r²SCAN predicts that CoSr<sub>2</sub>O<sub>3</sub>Cl (space group P4/nmm) (no spin) has a volume of 15.1 Å³/atom. In experiments on CoSr2O3Cl (P4/nmm), the volume is 15.22 Å³/atom (diffraction).

GGA-PBEsol gives AlAu<sub>2</sub>F<sub>5</sub> (space group Immm) (remark: doubtful) a lattice constant c of 9.775 Å.

optB88-vdW predicts that Sn<sub>4</sub>AuPt<sub>2</sub> (space group R-3m) has a density of states within about 0.2 eV of the Fermi level of 0.340 states/eV per atom.

DFT-LDA gives MnCo (space group P-3m1) (remark: doubtful: it includes the strain energy of another functional's geometry) an energy of formation of 0.17 eV/atom.